A Mo atom occupying an In lattice site (MoIn) in In2Si2O7 [C2/m] (1 out of 6) was studied in RS-DDH (remark: doubtful), where its calculated max. energy gap near EF equals 3.591 eV. Within WC, a neutral Se vacancy (VSe) (site 5 of 5) in Zn7S2Se5 [Cm] (supercell size: 42 atoms) is found to have a calculated max. energy gap near EF of 1.416 eV and a calculated energy gap between occupied and unoccupied states of 1.416 eV. A Cd atom occupying an In lattice site (CdIn) in a sheet of InGaSeTe (1 out of 9) was studied in WC, where its calculated max. energy gap near EF equals 0.392 eV and its calculated energy gap between occupied and unoccupied states equals 0.000 eV. Within WC, a Zn atom occupying a Cd lattice site (ZnCd) in ilmenite CdSnO3 (1 out of 8) is found to have a calculated max. energy gap near EF of 1.092 eV and a calculated energy gap between occupied and unoccupied states of 1.092 eV. As measured, undoped CdSnO3 (ilmenite, R-3) has a band gap of 3.07 eV. β-SrGeP2O8 was studied in optB86b-vdW, where its calculated max. energy gap near EF equals 4.553 eV and its calculated energy gap between occupied and unoccupied states equals 4.553 eV. Within MVS, a neutral Bi vacancy (VBi) in Bi2FeAlO6 [R-3] (supercell size: 40 atoms) (remark: not the ground state; doubtful: the moment doesn't fit the electron count, so bands are partly filled on this k-mesh) is found to have a calculated max. energy gap near EF of 0.639 eV and a calculated energy gap between occupied and unoccupied states of 0.000 eV. Within DFT (LDA), a neutral S interstitial (S_i) in BiSF [P63mc] (supercell size: 24 atoms) (remark: doubtful: the cells may differ in a second way, such as a distortion that only some of them made, so their differences needn't come from the stated change) is found to have a calculated max. energy gap near EF of 1.119 eV and a calculated energy gap between occupied and unoccupied states of 1.119 eV. Within TASK, a neutral Te interstitial (Te_i) in Sr3Sb2S4Te2 [R-3m] (supercell size: 33 atoms) is found to have a calculated max. energy gap near EF of 1.187 eV and a calculated energy gap between occupied and unoccupied states of 1.187 eV. Within DD-RSH-CAM, a Sn atom occupying a vanadium lattice site (Sn_V) in LiVN2 [I-42d] (1 out of 10) (remark: doubtful: the k-mesh, or the interpolation on it, may be too coarse) is found to have a calculated max. energy gap near EF of 2.152 eV and a calculated energy gap between occupied and unoccupied states of 0.286 eV. Within DFT-PBEsol, Si substituting for P (site 1 of 6) in In2GaP3 [Cm] (8.33% Si) is found to have a calculated max. energy gap near EF of 0.668 eV and a calculated energy gap between occupied and unoccupied states of 0.000 eV. Within DFT-HSE06, a Ge atom occupying a Ga lattice site (GeGa) (next to 2 As and 2 P) in Ga3Al2P2As3 [C2] (16.7% Ge substitution) is found to have a calculated max. energy gap near EF of 1.684 eV and a calculated energy gap between occupied and unoccupied states of 0.000 eV. Within CAM-B3LYP, a Sb atom occupying a Se lattice site (SbSe) (site 1 of 3) in La3AgSiSe7 [P63] (1 out of 28) (remark: doubtful) is found to have a calculated max. energy gap near EF of 3.455 eV. AlSb [F-43m] was studied in DFT (LDA), where its calculated max. energy gap near EF equals 1.121 eV and its calculated energy gap between occupied and unoccupied states equals 1.121 eV. In experiments on it, the band gap is 1.6 eV. Neutral antisite Ru on the Li sublattice (RuLi) (8-fold site) in Li4RuH6 [R-3c] (supercell size: 44 atoms) was studied in DD-RSH-CAM (remark: doubtful), where its calculated max. energy gap near EF equals 2.634 eV. Neutral interstitial Li (Li_i) in Sr2ScSbO6 [C2/m] (supercell size: 30 atoms) was studied in r2SCAN+rVV10, where its calculated max. energy gap near EF equals 4.279 eV and its calculated energy gap between occupied and unoccupied states equals 0.000 eV. Within DSH, CdGa2O4 [P-42m] is found to have a calculated max. energy gap near EF of 4.650 eV and a calculated energy gap between occupied and unoccupied states of 4.650 eV. As measured, CdGa2O4 (Fd-3m) has a band gap of 3.5 eV (powder, diffuse reflectance). Ba2Se3 [Cmc21] was studied in DFT-PBEsol, where its calculated max. energy gap near EF equals 1.194 eV and its calculated energy gap between occupied and unoccupied states equals 1.194 eV. 1T-HfSe2 was studied in CAM-B3LYP, where its calculated max. energy gap near EF equals 3.730 eV and its calculated energy gap between occupied and unoccupied states equals 3.730 eV. As measured, HfSe2 (P-3m1) has a band gap of 1.13 eV. A neutral S interstitial (S_i) in MgY2S4 [Cmc21] (supercell size: 42 atoms) was studied in DFT-r2SCAN, where its calculated max. energy gap near EF equals 1.806 eV and its calculated energy gap between occupied and unoccupied states equals 1.806 eV. As measured, undoped MgY2S4 (phase not stated) has a band gap of 2.38 eV (monoclinic). SrZrGeO5 [C2/c] was studied in DD-r2SCANH, where its calculated max. energy gap near EF equals 6.890 eV and its calculated energy gap between occupied and unoccupied states equals 6.890 eV. A neutral O vacancy (next to 1 Ca and 3 In) in CaInO2Cl [C2/m] (30-atom cell) was studied in DFT-HSE06, where its calculated max. energy gap near EF equals 2.696 eV and its calculated energy gap between occupied and unoccupied states equals 2.696 eV. Within PBE0, ordered Sc0.8In0.2N [R-3m] is found to have a calculated max. energy gap near EF of 2.248 eV and a calculated energy gap between occupied and unoccupied states of 2.248 eV. Within PBE0, FrIBrCl [R3m] is found to have a calculated max. energy gap near EF of 3.854 eV and a calculated energy gap between occupied and unoccupied states of 3.854 eV. In4Ga2Te3Se3 [P3m1] was studied in HSE06+D3(BJ), where its calculated max. energy gap near EF equals 0.962 eV and its calculated energy gap between occupied and unoccupied states equals 0.962 eV.